Calculated properties

Crystal & Space group & Case & Functional & Remark & Calculated bandgap [eV] & observed \\
\hline
Al$_{2}$PAs & P3m1 & (11$\bar{2}$0) slab, thickness t = 4.0 Å & HSE06@PBE & - & 2.86 & - \\
GeSi2C2Sn & Cm & (010) surface, 6.9 Å film & GGA-PBEsol & - & 0.24 & - \\
Ge2SiN4 & P21/m & (010) surface, 7.5 Å film & HSE06@PBE & - & 2.22 & - \\
Sc$_{3}$InO$_{6}$ & Pc & - & HSE & - & 5.44 & - \\
CuNi2I6 & C2/m & sheet, 2 layers & HSEsol & not the ground state & 0.00 & - \\
ZnHgSSe & R3m & - & PBE0@PBE & - & 1.90 & - \\
GaS & R3m & - & r²SCAN & - & 1.80 & GaS (3-layer polytype, R3m): band gap 2.53 eV (nanostructure, optical) \\
Ba$_{3}$GaN$_{3}$ & P6$_{3}$/m & (0001) slab, thickness t = 11.4 Å & vdW-DF-C09 & - & 0.68 & - \\